First-principles data

Experimentally, unstrained CuBiW2O8 (P1) has a smallest direct gap of 1.95 eV (powder, optical absorption). HSE06 hybrid DFT predicts that CuBiW2O8 in P1 (-1% biaxial strain in the (001) plane) has a calculated minimum direct band gap of 2.329 eV.